DFT results

Formula; Symmetry; System; Functional; Calculated minimum direct energy gap [eV]; expt.
4H-germanium(0001) slab; P63/mmc, no. 194; slab thickness 19.7 Å, H-passivated; hybrid DFT (HSE06); 0.777; -
t-hafnia(100) slab; -; 8.8 Å thick film; DFT (r2SCAN); 3.840; bulk HfO2 (phase not stated): smallest direct gap 5.9 eV
tungsten disulfide (WS2); P63/mmc, no. 194; isolated sheet, 4 monolayers; rev-vdW-DF2; 1.866; bulk WS2 (P63/mmc): smallest direct gap 1.98 eV (300 K, A exciton transition energy, exciton binding not added)
Bi2SeTe2; R-3m, no. 166; isolated sheet, 2 monolayers; PBE+D3(BJ); 0.552; bulk Bi2SeTe2 (kawazulite, rhombohedral tetradymite-type, R-3m): band gap 0.28 eV (295 K, infrared transmission)
ordered Sn0.5Ge0.5S0.5Se1.5; Cm, no. 8; isolated sheet, 2 monolayers; r²SCAN+D3(BJ); 0.648; -
h-BN-type magnesium oxide; -; -; RPBE; 3.532; MgO (NaCl type, Fm-3m): band gap 8.0 eV
ordered BiSbS1.5Te1.5; Cm, no. 8; isolated sheet, 2 monolayers; GLLB-SC; 0.899; -
GaAlSbAs; R3m; (11-20) surface, 4.2 Å film; DFT (LDA); 1.629; -
ordered ZnS0.8Se0.2(100) slab; Imm2, no. 44; 7.7 Å thick film; DFT (r2SCAN); 2.891; -
vacancy-ordered double perovskite rubidium hexabromostannate(111) slab; -; 18.4 Å thick film; DFT-PBEsol; 1.274; -
Sn2S3Se; Pm; sheet, 1 layer; r²SCAN+rVV10; 1.433; -
zinc-blende indium antimonide(110) slab; F-43m, no. 216; 11.5 Å thick film; optB88-vdW; 0.554; bulk InSb (sphalerite, F-43m): band gap 0.18 eV (at Γ)